Volume: calculated and measured

C16H16N2O2 (P-1): calculated: r2SCAN+rVV10 8.76 Å³/atom | lab: 9.55 Å³/atom (293 K, diffraction)
Li2SO4·H2O (P21): calculated: PBEsol 10.31 Å³/atom; RPBE 11.56 Å³/atom; PBE 10.82 Å³/atom; r²SCAN 10.23 Å³/atom; LDA 9.55 Å³/atom; HSE06 10.48 Å³/atom; SCAN 10.12 Å³/atom; PBE0 10.46 Å³/atom | lab: 10.33 Å³/atom (diffraction)
NH4FeBP2O8(OH) (P21/c): calculated: r2SCAN+U 9.79 Å³/atom | lab: 9.70 Å³/atom (293 K, diffraction)
SrHg2 (Imma): calculated: r²SCAN 28.36 Å³/atom | lab: 26.81 Å³/atom (diffraction)